Simulation summary

TiCoSi (space group Pnma), (001) surface, 3.4 Å film by r²SCAN (remark: doubtful: it includes the strain energy of another functional's geometry) -> E_surf 2.61 J/m²
ordered Sn0.25Ge0.25Si0.5O2 (space group Imm2) by SevenNet-0 (machine-learned potential) -> maximum phonon frequency at Γ (simulation cell) 865.1 1/cm
ordered Mo0.75W0.25S1.25Se0.75 (space group P3m1), neutral W antisite on the Mo site (W_Mo) (site 3 of 3), 36-atom cell, chemical potentials of the pure elements by LDA (remark: doubtful: it includes the strain energy of another functional's geometry) -> E_form 0.28 eV
ordered CdSe0.5S0.5 (space group Pmn21) by r²SCAN -> ΔE_f -0.77 eV per atom
D022 VAl3 (space group I4/mmm) by LDA -> density of states N(E) averaged over approximately E_F ± 0.2 eV 0.257 states/eV per atom, mean Fermi speed 1.979 10⁵ m/s
Nb5VSn2 (space group P-4m2) by PET-MAD-S 1.6 (machine-learned potential) -> ΔE_f -0.18 eV per atom
Al7Cu (space group C2/m), neutral Cu antisite on the Al site (Cu_Al) (site 2 of 4), Al-rich case, periodic cell with 32 atoms by r²SCAN -> E_form 0.06 eV
Zr5CN4 (space group C2/m), (100) surface, 18.7 Å film by r²SCAN -> workfunction 3.69 eV
Al3NPAs (space group Imm2), (010) slab, 7.4-Å-thick slab by LAK -> ionization energy 4.95 eV
InGaN2 (space group Cm) by PBE -> computed E_gap 0.52 eV [observed: In0.5Ga0.5N (alloy, wurtzite, P63mc): band gap 1.75 eV (film, 295 K, optical absorption)]
rutile hafnium dioxide, (001) slab, 6.4-Å-thick slab by r²SCAN (remark: doubtful: it includes the strain energy of another functional's geometry) -> E_surf 1.87 J/m²
SnGeS2 (space group Pmc21), sheet, 1 layer by PBEsol (remark: doubtful) -> E_vac − E_CBM 3.72 eV
IrCoCl6, 2D sheet by HSE06 -> ionization energy 7.38 eV
ordered Hf0.5Ti0.5Si (space group Pmc21), Ti-site Zr (Zr_Ti), with 25% zirconium by rev-vdW-DF2 -> density of states N(E) averaged over approximately E_F ± 0.4 eV 0.356 states/eV per atom
nickel tungsten oxide (NiWO4) (space group P2/c), (001) slab, 9.9-Å-thick slab by LAK -> maximum site-projected spin moment 1.705 μ_B
ordered PtSe0.25S1.75 (space group P3m1), 2D sheet, thickness of 2 layers by PBE -> computed E_gap 0.88 eV
CuCo (space group R-3m) by LDA -> density of states N(E) averaged over approximately E_F ± 0.2 eV 1.128 states/eV per atom, mean Fermi speed 3.054 10⁵ m/s, degree of spin polarisation around E_F -62.91 %, maximum site-projected spin moment 1.384 μ_B
InGaP2 (space group P3m1), (11-20) surface, 8.1 Å film by PBEsol -> ionization energy 5.45 eV
NiCoTe2 (space group P-3m1) by PBE -> density of states N(E) averaged over approximately E_F ± 0.4 eV 0.815 states/eV per atom
SrCuP (space group P63/mmc) by PBE -> ΔE_f -0.84 eV per atom
tellurium (Te), thin film exposing the (0001) face, t ≈ 14 Å, outermost Te atoms replaced with Se by HSE06 -> computed E_gap 0.00 eV
ordered In0.8Ga0.2P0.6As0.4 (space group R3m), (11-20) slab, 4.2-Å-thick slab by LAK -> E_vac − E_CBM 3.53 eV
Ga2InPt3La3 (space group Amm2) by PET-MAD-S 1.6 (machine-learned potential) -> Hill-averaged shear modulus G_H 29.97 GPa, Hill Young's modulus E_H 79.91 GPa, maximum phonon frequency at Γ (simulation cell) 158.0 1/cm, alloy formation enthalpy from the P-62m parent compounds LaPtIn and LaPtGa -1.706 meV per atom, polycrystalline Poisson's ratio ν (Hill average) 0.333, longitudinal wave speed c_L in a polycrystal 3.417 km s⁻¹
CuPt-ordered Ga0.5Al0.5As, As-site Se (Se_As) (next to 1 Al and 3 Ga), 1-in-14 replacement by PBE+D3(BJ) (remark: doubtful: it includes the strain energy of another functional's geometry) -> substitution energy 0.42 eV
Cs4NF (space group C2/m), (010) slab, 6.8-Å-thick slab by WC -> computed E_gap 0.00 eV
ordered Ga0.5Al0.5P (space group P3m1), neutral Al vacancy (V_Al), periodic cell with 36 atoms by r²SCAN (remark: doubtful: the moment doesn't fit the electron count, so bands are partly filled on this k-mesh) -> net spin magnetic moment per cell 1.222 μ_B, maximum site-projected spin moment 0.274 μ_B
PtCoSi2 (space group Pmn21), (100) slab, 5.1-Å-thick slab by MACE-MPA-0 (machine-learned potential) -> E_surf 1.80 J/m²
ordered In0.75Ga0.25Se0.75S0.25 (space group P3m1) by r2SCAN+D3(BJ) -> a 3.914 angstrom, lattice constant c 16.57 angstrom
Al2W3TiC2 (space group P3m1) by PET-OMat-S (machine-learned potential) (remark: without LO-TO splitting) -> highest Γ-point phonon frequency 660 1/cm
ordered Mg0.5Cd0.5S0.5Te0.5 (space group R3m), (11-20) slab, 6.5-Å-thick slab by PBEsol -> ionization energy 5.74 eV
indium monophosphide (InP), thin film exposing the (110) face, film thickness ~8 Å by PBE -> E_vac − E_CBM 3.98 eV
Fe3Ni2 (space group R-3m), (0001) surface, 12.1 Å film by r²SCAN -> workfunction 3.64 eV